| formula | symmetry | case | theory | remark | result | experiment |
|---|---|---|---|---|---|---|
| CaAgGe2 | P21/m | - | PET-OMat-S (machine-learned potential) | without LO-TO splitting | highest Γ-point phonon frequency 227 cm⁻¹ | - |
| Ga4AlBAs4Sb2 | #8 | - | HSE06 | - | polycrystalline shear modulus in the Voigt-Reuss-Hill approximation 48.35 GPa; VRH Young's modulus 118.6 GPa; E_mix (ref. Ga2BAs2Sb and Ga2AlAs2Sb, both Imm2) 19.35 meV/atom; VRH Poisson's ratio 0.227; Vickers hardness (empirical model) 7.301 GPa; polycrystalline longitudinal sound velocity 5.140 km/s | - |
| Mo3B2 | #127 | zirconium atom occupying a molybdenum lattice site (Zr_Mo) (12-fold site), sublattice concentration 1/18 | PBEsol | - | D(E) averaged from about 0.4 eV below to about 0.4 eV above EF 0.530 states/eV per atom | - |
| LaY2IrO7 | #63 | - | r2SCAN | - | formation energy per atom -2.94 eV atom⁻¹ | - |
| InAl3As3Sb | #1 | neutral antisite antimony on the aluminum sublattice (Sb_Al) (next to 2 As and 2 Sb), 32-atom cell, chemical potentials of the pure elements | MACE-MPA-0 (machine-learned potential) | - | formation enthalpy 1.44 eV | - |
| Ni2MoGe3 | Pmc21 | (010) surface, 8.8 Å film | r2SCAN | - | D(E) averaged from about 0.2 eV below to about 0.2 eV above EF 0.697 states/eV per atom | - |
| Sn2GeSi9 | P1 | Al substituting for Sn (next to 2 Ge and 2 Si), 1 in 4 | rev-vdW-DF2 | doubtful: it includes the strain energy of another functional's geometry | substitution energy -0.30 eV | - |
| antifluorite dimagnesium plumbide | - | copper atom occupying a magnesium lattice site (Cu_Mg), sublattice concentration 1/16 | r2SCAN | - | D(E) averaged from about 0.4 eV below to about 0.4 eV above EF 0.143 states/eV per atom | - |
| half-Heusler yttrium palladium bismuthide | #216 | - | HSE06 | - | calculated maximum gap around the Fermi energy 0.334 eV; calculated HOMO-LUMO energy gap ΔEHL 0.334 eV | band gap 0.1 eV (4.6 K, scanning tunnelling spectroscopy) |
| HgAl3GaSb4Te | Pm | - | HSE06 | - | E_mix (ref. HgGa4Sb4Te and HgAl4Sb4Te, both R3m) -0.441 meV/atom | - |
| Pd6AlSn2 | #189 | - | SevenNet-0 (machine-learned potential) | doubtful: it relaxed to a cell whose proportions differ from the given one's by over 8% | polycrystalline shear modulus in the Voigt-Reuss-Hill approximation 24.62 GPa; VRH Young's modulus 69.71 GPa; elastic tensor component C11 189.4 GPa; elastic tensor component C12 137.0 GPa; elastic tensor component C13 126.2 GPa; elastic tensor component C33 134.6 GPa | - |
| NiSe6F2 | C2/m | - | rev-vdW-DF2 | doubtful | calculated energy gap 0.47 eV | - |
| In4Al4P5Sb3 | #6 | neutral antisite antimony on the phosphorus sublattice (Sb_P) (site 5 of 5), 64-atom cell, chemical potentials of the pure elements | HSE06 | doubtful: it includes the strain energy of another functional's geometry | formation enthalpy 0.67 eV | - |
| Ag2In | #62 | (010) facet, 6.3 Å thick film | HISS | doubtful | D(E) averaged from about 0.2 eV below to about 0.2 eV above EF 0.275 states/eV per atom | - |
| Sb4SeTe5 | #10 | 2D sheet, thickness 1 layer | LDA | - | valence band maximum below the vacuum level 4.98 eV | - |
| Sn2Pt2SSe7 | #1 | neutral antisite selenium on the platinum sublattice (Se_Pt) (next to 6 Se), 36-atom cell, chemical potentials of the pure elements | LDA | doubtful: it includes the strain energy of another functional's geometry | formation enthalpy 1.57 eV | - |